First-principles data

Crystal & Space group & expt. & Functional & Bulk elastic modulus [GPa] \\
\hline
NbMo$_{2}$ & #139 & - & r2SCAN meta-GGA & 240 \\
LiMgIrO$_{4}$ & #74 & - & r2SCAN meta-GGA & 104 \\
KAlF$_{4}$ & #123 & - & r2SCAN meta-GGA & 67 \\
Ca2LuSbO6 & R-3 & - & r2SCAN meta-GGA & 149 \\
Hf2Cr3Ir & P63/mmc & - & r2SCAN meta-GGA & 141 \\
NiTi$_{2}$O$_{2}$(PO$_{4}$)$_{2}$ & #14 & - & r²SCAN+U & 114 \\
CaCrO4 & Cmcm & CaCrO4 (I41/amd): bulk modulus 103.7 GPa (powder, energy-dispersive X-ray diffraction in a diamond anvil cell) & r2SCAN meta-GGA & 46 \\
Sc2Pd3Au2 & C2/m & - & r2SCAN meta-GGA & 143 \\
La$_{6}$As$_{5}$Se & #12 & - & r²SCAN+rVV10 & 73 \\
Nd$_{2}$MgIrO$_{6}$ & #14 & - & r2SCAN meta-GGA & 173 \\
cubic Laves phase ScIr$_{2}$ & - & - & r2SCAN meta-GGA & 236 \\
AgAuP3 & C2/m & - & r2SCAN meta-GGA & 81 \\
Mg2Ag3 & Fdd2 & - & r2SCAN meta-GGA & 75 \\
TaMnSi & #62 & - & r2SCAN meta-GGA & 210 \\
Sc$_{2}$ZrGa$_{4}$ & #71 & - & r2SCAN meta-GGA & 93 \\
Mg$_{5}$PdAu$_{6}$ & #71 & - & r2SCAN meta-GGA & 103 \\